Simulation summary

B3LYP gives K2FeGe3Se8 (P21, no. 4) (remark: it relaxed far from the starting structure) a ΔEf of -0.70 eV atom⁻¹.
r2SCAN0 gives Ba2EuSbO6 (Fm-3m, no. 225) a ΔEf of -2.77 eV atom⁻¹.
When RbAuCl4 (C2/c) is measured, the formation enthalpy is -614 kJ/mol (isoperibol solution calorimetry). r2SCAN+D4 gives RbAuCl4 (rubidium tetrachloroaurate) (C2/c, no. 15) a ΔEf of -1.17 eV atom⁻¹.
In the lab, WB (I41/amd) shows a formation enthalpy of -17 kcal/mol, or -0.369 eV/atom (298 K). PBE+D3 gives α-tungsten monoboride (I41/amd, no. 141) a ΔEf of -0.43 eV atom⁻¹.
PBE+D3 gives GdAg2 (I4/mmm, no. 139) a ΔEf of -0.29 eV atom⁻¹.
rVV10 predicts that kosmochlor (NaCrSi2O6) has a ΔEf of -2.61 eV atom⁻¹.
BLYP gives pyrochlore KOs2O6 a ΔEf of -1.34 eV atom⁻¹.
vdW-DF3-opt2 gives 2MC-Sb5O7I a ΔEf of -1.31 eV atom⁻¹.
HSE06 predicts that double perovskite Ba2YbTaO6 has a ΔEf of -3.21 eV atom⁻¹.
optB88-vdW gives Ru2Ge3 (P-4c2, no. 116) a ΔEf of -0.29 eV atom⁻¹.
r2SCAN+D3 gives YB6 (Pm-3m) a ΔEf of -0.47 eV atom⁻¹.
PBE0 predicts that Ga2SnGeS6 (Fdd2, no. 43) has a ΔEf of -0.57 eV atom⁻¹.
When FeBr2 (P-3m1) is measured, the formation enthalpy is -246 kJ/mol (at 298 K, from enthalpies of reaction). MACE-MPA-0 (a learned potential that was trained on PBE), at its own relaxed structure and not DFT's gives FeBr2 (ferrous bromide) (P-3m1, no. 164) a ΔEf of -0.43 eV atom⁻¹.
Experimentally, ScAg (Pm-3m) has a formation enthalpy of -52.5 kJ/mol. MS2 gives B2 ScAg (Pm-3m, no. 221) a ΔEf of -0.29 eV atom⁻¹.
HSE06+D3 gives BaTi5O11 (barium pentatitanate) (P21/c, no. 14) a ΔEf of -3.25 eV atom⁻¹.
PBE+D3 gives zircon-type YAsO4 (I41/amd) a ΔEf of -2.44 eV atom⁻¹.